Simulation summary

Q: What does HSE06 give for LiNbRhGa (F-43m)?
A: The theoretical band gap is 1.0 eV.

Q: What does HSE06+D3(BJ) give for CdI2-type TiTe2 (-1% biaxial strain in the (11-20) plane)?
A: The theoretical band gap is 0.0 eV.
As measured, unstrained TiTe2 (P-3m1) has a band gap of 0 eV (metallic, no gap).

Q: What does HSE06 give for TiNb4Mo (F-43m)?
A: The theoretical band gap is 0.0 eV.

Task: estimate the HSE06+D3 result for LiCdI3 (C2/m) (-0.8% uniaxial strain along [100]).
Answer: theoretical band gap 3.6 eV